Simulation summary

Fe7Co5PtNi (P4mm) was studied in r2SCAN meta-GGA, where its volume equals 11.8 Å³ per atom.
Pd6SbTe2 (I4mm) was studied in TM (remark: doubtful: it includes the strain energy of another functional's geometry), where its energy of formation equals -0.40 eV per atom.
Within BEEF-vdW, LiYbMn2P2 (P-3m1) (remark: not the ground state; doubtful: differences from other cells or methods may come from unequal k-meshes, smearings or other settings) is found to have an energy of formation of -0.75 eV per atom.
Within HSE06 hybrid DFT, BaAl4O7 (C2/c) (uniaxially strained by +2.4% along [001]) is found to have a volume of 14.0 Å³ per atom.
Rb2K2HgP2 (R-3m) was studied in DFT (PBEsol), where its mean electron mass equals 0.28 electron masses.
Within PBEsol+DMFT, Fe3Pd2Ni (Imma) ((001) biaxial strain, ε = -0.8%) is found to have a calculated band gap of 0.00 eV.
Ta3V2CN4 (P3m1) was studied in PET-OMat-S (machine-learned potential), where its volume equals 10.2 Å³ per atom.
MnPt2Ni5 (Cmmm) (on the lattice of MnFe2Ni5) was studied in LDA (VWN), where its net moment equals 0.58 μB per atom.
mercuric bromide (HgBr2) (Cmc21) (P = 3 GPa) was studied in GW (G0W0@PBE), where its calculated band gap equals 2.43 eV. When HgBr2 (Cmc21) at ambient pressure is measured, the band gap is 3.3 eV.
SrYMg4Pd2 (Amm2) was studied in HSE06 hybrid DFT, where its density of states within about 0.2 eV of the Fermi level equals 0.473 states/eV per atom.
Within HSE06 hybrid DFT, Ca4Au4Si3Ge (R3) is found to have an energy of formation of -0.56 eV per atom.
B2 MnPd ((001) biaxial strain, ε = -2.4%) was studied in r2SCAN meta-GGA (remark: not the ground state), where its density of states within about 0.2 eV of the Fermi level equals 0.365 states/eV per atom, its mean Fermi velocity equals 6.402 10⁵ m/s, its spin polarisation near the Fermi level equals -24.80 %, its largest spin moment on one atom equals 4.259 μB, its orbital moment of the most magnetic element equals 0.000 μB and its mean in-plane stress, positive in tension equals 1.051 GPa. Experimentally, unstrained MnPd (P4/mmm) has an ordered moment of 4.4 μB (for Mn, neutron diffraction).